In experiments on BeO (P63mc) at ambient pressure, the thermal conductivity is 370 W/(m K) (300 K) and the thermal conductivity is 272 W/(m K) (300 K, 99.5% BeO). In experiments on BeO (bromellite, P63mc) at ambient pressure, the thermal conductivity is 370 W/(m K) (in the basal plane).
Task: estimate the PET-OMat-S (machine-learned potential) result for β-BeO (at 2.5 GPa).
Answer: mean phonon thermal conductivity κph at a temperature of 300 K 201.8 W/m·K, κ_lat ⊥ c at room temperature 156.8 W/m·K, κph ∥ c at room temperature 291.9 W/m·K and average lattice thermal conductivity of the isotopically pure crystal at room temperature 203.7 W/m·K

Task: estimate the EAM (force field) result for Fe7Al2 in P-3m1, No. 164 (+3.6% biaxial strain in the (0001) plane).
Answer: wavenumber of the lowest-lying optical phonon at the Brillouin zone centre (negative if imaginary) 106.1 cm-1

Task: estimate the WC result for TiAl3 in P4/mmm, No. 123.
Answer: DOS near EF (about ±0.2 eV) 0.775 states/eV per atom and average vF 3.856 10⁵ m/s

Task: estimate the MACE-MPA-0 (machine-learned potential) result for Ti2CuAl3 in R-3m, No. 166 (+0.75% biaxial strain in the (11-20) plane).
Answer: E_strained − E_unstrained 1.356 meV/atom and mean in-plane stress σ∥ (positive = tensile) 1.856 GPa

Task: estimate the DFT-HSE06 result for Zr2InN in R-3m.
Answer: DOS near EF (about ±0.2 eV) 0.337 states/eV per atom and average vF 4.814 10⁵ m/s

Task: estimate the PET-OMAD-S (machine-learned potential) result for Hf2S in P63/mmc.
Answer: wavenumber of the lowest-lying optical phonon at the Brillouin zone centre (negative if imaginary) 69.95 cm-1

Q: What does DFT-HSE06 give for Mg3Ca in Fm-3m, No. 225?
A: The DOS near EF (about ±0.2 eV) is 0.466 states/eV per atom and the average vF is 8.121 10⁵ m/s.

Task: estimate the DFT-r2SCAN result for Cs2Bi2O5 in P1 (-0.75% uniaxial strain along [100]).
Answer: orientationally averaged refractive index in the long-wavelength limit 1.909

Q: What does DFT (LDA) give for Ge5S4Se in I4/mmm, No. 139 (remark: doubtful: it includes the strain energy of another functional's geometry)?
A: The formation energy per atom is -0.3 eV/atom.

Task: estimate the DFT-r2SCAN result for Mg3HgO4 in P-43m.
Answer: hole conductivity effective mass (directional harmonic mean) 1.240 m0

Experimentally, unstrained SrCO3 (Pnma) has a volume of 12.76 Å³/atom (diffraction).
Q: What does DFT-PBEsol give for SrCO3 in R3m, No. 160 (-1.5% uniaxial strain along [0001])?
A: The V/N is 13 A^3/atom.

As measured, Si (Ia-3) at ambient pressure has a volume of 18.26 Å³/atom (diffraction).
Q: What does PET-MAD-S 1.6 (machine-learned potential) give for Si in Ia-3 (at 1.5 GPa)?
A: The V/N is 18 A^3/atom.

Task: estimate the DFT-PBEsol result for Sr2Sb2O7 in Imma, No. 74 (-0.8% biaxial strain in the (001) plane).
Answer: V/N 13 A^3/atom

Q: What does SG4 give for Ti2NbZn in Cmmm?
A: The V/N is 16 A^3/atom.

Q: What does DFT-PBEsol give for InGa3Al2P4As2 in Cm, No. 8?
A: The hole conductivity effective mass (directional harmonic mean) is 0.196 m0, the shear modulus (VRH average) is 42.94 GPa, the aggregate Young's modulus Y (VRH) is 108.5 GPa, the frequency of the highest optical mode at Γ in the computed cell is 433.5 cm-1, the mixing energy relative to Ga2AlP2As and In2AlP2As in the Cm structure is 9.924 meV/atom and the Hill-averaged Poisson ratio is 0.264.

Q: What does DFT-r2SCAN give for Cu2ZnPbSe4 in I-4, No. 82?
A: The formation energy per atom is -0.4 eV/atom.